First-principles data

With PBE+D3, we obtain for zircon-type scandium(III) phosphate [I4$_{1}$/amd] a lattice constant a of 6.604 Å and a lattice parameter c of 5.811 Å. Experiment gives it a = 6.573, c = 5.792 Å (powder X-ray diffraction).

With B3LYP, we obtain for rhombohedral dibismuth tritelluride (remark: it relaxed far from the starting structure; from a calculation that gave no moduli) an elastic stiffness coefficient c$_{11}$ of 39.8 GPa, an elastic stiffness coefficient c$_{12}$ of 9.3 GPa, an elastic stiffness coefficient c$_{13}$ of 0.4 GPa, an elastic stiffness coefficient c$_{33}$ of 0.4 GPa, an elastic stiffness coefficient c$_{44}$ of -0.1 GPa and an elastic stiffness coefficient c$_{66}$ of 15.2 GPa. Measurements on Bi2Te3 (R-3m) find a C11 of 68.47 GPa (single crystal, 300 K, sound velocity), a C12 of 21.8 GPa (280 K, ultrasound), a C13 of 27 GPa (280 K, ultrasound), a C33 of 47.7 GPa (280 K, ultrasound), a C44 of 27.38 GPa (single crystal, 300 K) and a C66 of 23.35 GPa (single crystal, 300 K, sound velocity).

With DFT-PBE, we obtain for LuNi [Pnma] a ΔE$_{f}$ of -0.49 eV atom⁻¹. In the lab, it shows a formation enthalpy of -94.59 kJ/mol (powder, high-temperature direct synthesis calorimetry).

Calculations on NaBa$_{4}$Sb$_{3}$O$_{12}$ [Im$\bar{3}$m] with PBE+D3 (remark: of the electrons alone, at long wavelengths) yield an optical refractive index of 2.09 and an optical birefringence of 0.000.

Calculations on spinel LiTi$_{2}$O$_{4}$ [Fd$\bar{3}$m] with RPBE (remark: without LO-TO splitting) yield a highest Γ-point phonon frequency of 606 cm⁻¹. In experiments on LiTi2O4 (Fd-3m), the highest zone-centre phonon is 625 cm⁻¹ (at 294 K, by Raman scattering, on a single-crystalline film).

Calculations on tolbachite (copper dichloride) with r2SCAN+D3 yield a Cu spin moment of 0.57 Bohr magnetons. In experiments on it, the ordered moment is 0.5 μB (for Cu, at 2 K, by neutron diffraction, on a powder).

Calculations on indium monoiodide [Cmcm] with revTPSS yield a volume of 35.7 Å3/atom. Experiment gives InI (Cmcm) a volume of 37.20 Å³/atom (diffraction).

With r2SCAN+D3, we obtain for EuCdGeS$_{4}$ [Ama2] a Eu spin moment of 6.83 Bohr magnetons.

With HSEsol, we obtain for NaOsO$_{3}$ [Pnma] a modulus of elasticity in shear (isotropic) of 106 GPa, an aggregate Young's modulus of 265 GPa, a Poisson's ratio of a randomly oriented polycrystal of 0.249, an elastic stiffness coefficient c$_{11}$ of 314 GPa, an elastic stiffness coefficient c$_{12}$ of 78.9 GPa and an elastic stiffness coefficient c$_{13}$ of 154 GPa.

With DFT-r2SCAN, we obtain for Zr3Al [Pm-3m] an elastic stiffness coefficient c$_{33}$ of 153 GPa, an elastic stiffness coefficient c$_{44}$ of 79.1 GPa and an elastic stiffness coefficient c$_{66}$ of 79.1 GPa.

Calculations on half-Heusler titanium cobalt antimonide with HSE06, corrected for spin-orbit coupling yield a theoretical band gap E$_{g}$ of 1.43 eV.

Calculations on geikielite (magnesium titanium trioxide) [R$\bar{3}$] with HSE06+D3 yield a ΔE$_{f}$ of -3.15 eV atom⁻¹. Experiment gives it a formation enthalpy of -1576.2 kJ/mol.

With r2SCAN+U+rVV10, Reuss's bound, as under hydrostatic pressure, we obtain for iron(III) oxychloride [Pmmn] a K$_{0}$ of 31 GPa. When it is measured, the bulk modulus is 45 GPa (FeOCl type, 6 K, XRD equation of state).

With LC-ωPBE, we obtain for zinc-blende aluminium arsenide (at the r²SCAN equilibrium geometry) a theoretical direct band gap of 7.40 eV. As measured, it has a smallest direct gap of 3.03 eV (zincblende, 300 K, excitonic gap, photoluminescence).

Calculations on Tl$_{4}$Ta$_{2}$S$_{11}$ [P$\bar{1}$] (at the r2SCAN+rVV10 geometry) with G0W0 from HSE06 yield a theoretical band gap E$_{g}$ of 2.61 eV.

With r2SCAN+rVV10, corrected for spin-orbit coupling, we obtain for Hg$_{3}$AsS$_{4}$Br [P6$_{3}$mc] a ΔE$_{f}$ of -0.29 eV atom⁻¹.